Simulation summary

| Compound | Symmetry | Case | Functional | Volume [A^3/atom] | expt. |
|---|---|---|---|---|---|
| Ti6GaO | R-3, No. 148 | - | vdW-DF3-opt1 | 14.7 | - |
| Si3Ni2 | I4/mmm | - | LDA | 11.6 | - |
| K2RbBiF6 | R3, No. 146 | - | MACE-MPA-0 (machine-learned potential) | 22.6 | - |
| Ag2MgI4 | P-42m, No. 111 | - | WC | 35.9 | - |
| InAl2P2As | P3m1, No. 156 | - | PBEsol | 22.8 | - |
| Ag3Cu2 | Fmmm | - | BEEF-vdW | 16.1 | - |
| RbKGaF5 | Pmmm, No. 47 | - | PET-MAD-S 1.6 (machine-learned potential) | 17.7 | - |
| ordered Sc0.5Al0.5N | P4/mmm, No. 123 | - | LDA | 9.7 | - |
| L12 AuNi3 | - | - | AM05 | 12.0 | - |
| TaTiSi | P-62m, No. 189 | - | r2SCAN | 15.6 | - |
| Zn3CdHg2Se4Te2 | Cm, No. 8 | - | PBEsol | 27.2 | - |
| HfV2C2 | R-3m, No. 166 | - | HSEsol | 11.2 | - |
| Zr3O | R-3c, No. 167 | - | LDA | 17.0 | volume = 17.83 Å³/atom (diffraction) |
| In2AlAs3 | Cm, No. 8 | - | PBEsol | 21.8 | - |
| In4AlAs3Sb2 | R3m | -1.5% biaxial strain in the (0001) plane | r2SCAN | 29.3 | - |
| Al3AsSb2 | P6_3mc, No. 186 | - | r2SCAN | 27.2 | - |
| Sr2ZnO3 | Pnma | - | r2SCAN | 14.6 | - |
| ScBiV2O8 | I-4m2, No. 119 | - | PET-OMAD-S (machine-learned potential) | 12.9 | - |
| barium yttrium oxide (BaY2O4) | Fd-3m, No. 227 | - | HISS+SOC | 17.4 | - |
| BaMgSbH | P3m1, No. 156 | - | mBEEF | 26.3 | - |
| Mg2Y2LuIn | P-3m1, No. 164 | -0.75% isotropic strain within the (0001) plane | rev-vdW-DF2 | 25.7 | - |
| ZrReS4 | Cm, No. 8 | - | rVV10 | 20.1 | - |
| SrSnO2 | Pmmn, No. 59 | - | r2SCAN+rVV10 | 20.5 | - |
| YNbO4 | P2/c | - | HISS | 12.0 | YNbO4 (C2/c): volume = 12.22 Å³/atom (diffraction) |